Computed values

| crystal | symmetry | system | theory | remark | result | experiment |
|---|---|---|---|---|---|---|
| TiIn2MgN4 | P-6m2 | - | PBEsol | - | lattice parameter a 3.521 Å; unit-cell parameter c 9.824 Å | - |
| MgFeF4 | Cmmm | (100) surface, 13.4 Å film | PBEsol | - | E_vac − EF 5.52 eV | - |
| NbO2 | P63/mmc | sheet, 1 layer | PBE+D3(BJ) | - | formation enthalpy -2.19 eV per atom | - |
| Cs2InAlBr4Cl2 | I4/mmm | (100) surface, 11.9 Å film | PBEsol | doubtful: the cell's symmetry or starting geometry may have kept it from a lower structure | valence band maximum below the vacuum level 5.32 eV | - |
| AuCsBr3 perovskite | I4/mmm | - | PBE | - | lattice parameter a 7.935 Å; unit-cell parameter c 11.81 Å | a = 7.787 Å (tetragonal distorted perovskite, single crystal, 298 K, single-crystal X-ray diffraction) |
| alpha-quartz germanium dioxide | - | - | PBE | - | average volume per atom 14.4 Å³/atom | volume = 13.54 Å³/atom (298 K, diffraction) |
| BiPdHf (110) | I4mm | t_film = 9.6 Å | rev-vdW-DF2 | - | surface energy 1.17 J/m^2 | - |
| ScZrGa2 | Pmmm | - | r2SCAN | - | density of states within about 0.2 eV of the Fermi energy 0.739 states/eV per atom; average electron speed at the Fermi level 3.719 10⁵ m/s | - |
| antifluorite sodium telluride (111) | - | t_film = 4.1 Å | r2SCAN | doubtful: it includes the strain energy of another functional's geometry | surface energy 0.22 J/m^2 | - |
| AgNaCl2 | P4/mmm | sulfur replacing chlorine (next to 4 Ag and 2 Na), substituted fraction x = 1/16 | PBE | doubtful: it includes the strain energy of another functional's geometry | substitution energy 1.62 eV | - |
| VScGe2Si2 | Amm2 | - | PBEsol | - | average volume per atom 15.3 Å³/atom | - |
| Sn2GeSeTe2 (11-20) | P3m1 | t_film = 6.5 Å | PBEsol | doubtful: it includes the strain energy of another functional's geometry | surface energy 0.47 J/m^2 | - |